DFT results

OFR2 gives Sc$_{2}$CuAg$_{3}$Al$_{6}$ in P-6m2 a theoretical E$_{gap}$ of 0.00 eV.
HSEsol+SOC predicts that PdHg (001) in P2$_{1}$3 (slab thickness = 10.4 Å) has a theoretical E$_{gap}$ of 0.00 eV.
r²SCAN predicts that Ag$_{3}$InGa$_{3}$ in P6$_{3}$/mmc has a theoretical E$_{gap}$ of 0.00 eV.
HSE06+D3(BJ) predicts that Bi2Te2Se in Cm has a theoretical E$_{gap}$ of 0.63 eV. In the lab, Bi2Te2Se (kawazulite, rhombohedral tetradymite-type, R-3m) shows a band gap of 0.3 eV (single crystal, 295 K, infrared reflectance with Kramers-Kronig analysis).
HSE gives Cd$_{2}$SeTe (010) in Cm (slab thickness = 6.7 Å) a theoretical E$_{gap}$ of 2.44 eV.
TM gives HfNb$_{2}$Mo in P4/mmm a theoretical E$_{gap}$ of 0.00 eV.
HSE12 gives CrIr$_{2}$ (001) in Cmcm (slab thickness = 6.4 Å) a theoretical E$_{gap}$ of 0.00 eV.
DFT-LDA predicts that a 2D sheet of Sb$_{3}$AsSe$_{6}$ in P2$_{1}$/m (2-layer stack) has a theoretical E$_{gap}$ of 0.24 eV.